Nd4N2Se3 (C2/c): calculated and measured properties

Volume
- calculated, DFT (r2SCAN): 24.15 Å³/atom
- experiment: 23.47 Å³/atom (diffraction)